DFT-r2SCAN gives an aluminum substitutional on gallium (AlGa) in full-Heusler Co₂ZrGa in No. 225 (on 1 of 8 sublattice sites) a ΔE_sub of -0.4 eV.
TPSS predicts that polar orthorhombic ZrO₂ (100) (10.5 Å thick film) has a CBM depth below vacuum of 3.4 eV. Measurements on ZrO2 (phase not stated) find an electron affinity of 2.4 eV.
MACE-MPA-0 (machine-learned potential) predicts that CuNbO₃ in No. 167 has an atomic volume of 12 A^3/atom. When CuNbO3 (C2/m) is measured, the volume is 13.54 Å³/atom (diffraction).
PET-OMat-S (machine-learned potential) gives B1 MgO a longitudinal wave speed cL in a polycrystal of 9.420 km/s, a transverse elastic wave velocity in the polycrystal of 5.794 km/s and an elastic Debye temperature θD of 894.4 K. Measurements on it find a longitudinal speed of sound of 9.692 km/s, a transverse speed of sound of 6.01 km/s (periclase, 298 K, isotropic average from elastic moduli) and a Debye temperature of 940 K.
r2SCAN+rVV10 predicts that an iron substitutional on vanadium (Fe_V) in AlB2-type VB₂ in No. 191 (on 1 of 8 sublattice sites) has a mean density of states in a window of roughly ±0.4 eV centred on EF of 0.358 states/eV per atom, a spin polarisation in the vicinity of the Fermi level of -0.63 %, a net spin magnetic moment per cell of 3.717 Bohr magnetons and a maximum local spin moment of 2.693 Bohr magnetons.
DFT-r2SCAN predicts that Sc₄InAl₂N₇ in No. 160 (remark: doubtful: it includes the strain energy of another functional's geometry) has an enthalpy of formation of -1.6 eV/atom.
DFT-HSE06 predicts that the (11-20) surface of ScAlN2 in R3m (11.5 Å film) has a theoretical minimum direct band gap of 2.920 eV.
DFT (LDA) gives body-centered tetragonal Sn (110) in No. 139 (20.1 Å thick film) a WF of 4.3 eV. As measured, Sn (I41/amd) has a work function of 4.43 eV (contact potential difference).
HSE06@PBE predicts that 2H-GaAs (10-10) (6.9 Å thick film) has a theoretical minimum direct band gap of 1.769 eV. In the lab, bulk GaAs (F-43m) shows a band gap of 1.4 eV (300 K).
revPBE gives a neutral vacant chromium site (VCr) in CrMoN₂ in No. 194 (supercell size: 32 atoms) a mean density of states in a window of roughly ±0.4 eV centred on EF of 0.521 states/eV per atom, a spin polarisation in the vicinity of the Fermi level of 6.32 %, a net spin magnetic moment per cell of 4.023 Bohr magnetons and a maximum local spin moment of 1.070 Bohr magnetons.
DFT-PBE predicts that KGdOSe (11-20) in No. 160 (5.8 Å thick film) has an avg. NN distance rNN of 2.475 Å, a separation of the film's two opposite outermost atomic planes of 5.532 Å and a minimum interatomic distance of 2.152 Å.
DFT-PBE gives β-WSi₂ an enthalpy of formation of -0.3 eV/atom. Measurements on WSi2 (tetragonal, I4/mmm) find a formation enthalpy of -91.5 kJ/mol.
DFT-PBEsol predicts that a neutral vacant aluminum site (VAl) (site 1 of 4) in Ta₃Al₅ in No. 47 (supercell size: 32 atoms) has a mean density of states in a window of roughly ±0.4 eV centred on EF of 0.495 states/eV per atom.
DFT-PBE predicts that Hf₅Zr in No. 187 (remark: doubtful: it includes the strain energy of another functional's geometry) has an alloy formation energy referenced to the P6/mmm phases of zirconium and hafnium of -10.88 meV/atom.
PET-MAD-S 1.6 (machine-learned potential) predicts that BiCl₃ in No. 221 has an atomic volume of 39 A^3/atom. As measured, BiCl3 (Pna21) has a volume of 27.58 Å³/atom (diffraction).
PET-OMat-S (machine-learned potential) gives ZrVNi₄ (100) in No. 12 (7.8 Å thick film) an E_surf of 2.0 J m-2.
DFT (LDA) predicts that GaAlN₂ (11-20) in No. 160 (7.8 Å thick film) (remark: doubtful: it includes the strain energy of another functional's geometry) has an E_surf of 2.3 J m-2.
DFT-PBE gives Sn₃SiO₈ in No. 47 an enthalpy of formation of -1.7 eV/atom.
PBE+D3 predicts that InGaSeTe in No. 160 has a theoretical minimum direct band gap of 0.373 eV.
DFT-PBE gives a neutral vacant scandium site (VSc) in Y₃ScCu₄ in No. 229 (supercell size: 32 atoms) an average outward breathing displacement of the defect's nearest neighbours of 0.269 Å and a maximum displacement of a host atom from its unrelaxed position of 0.269 Å.
MACE-MPA-0 (machine-learned potential) gives MgCdZn2O4 in Cm an enthalpy of formation of -1.7 eV/atom.
HSE06@PBE predicts that the (111) surface of vacancy-ordered double perovskite Rb2SnBr6 in Fm-3m (18.4 Å film) has an IP of 7.1 eV.
rVV10 predicts that a 2D sheet of BP in No. 194 (4 ML) has an avg. NN distance rNN of 1.858 Å, a thickness between the outermost atoms of 11.16 Å and an avg. interlayer spacing of 3.720 Å.
DFT-PBEsol predicts that Ga₂AlP₃ in No. 156 has an atomic volume of 20 A^3/atom.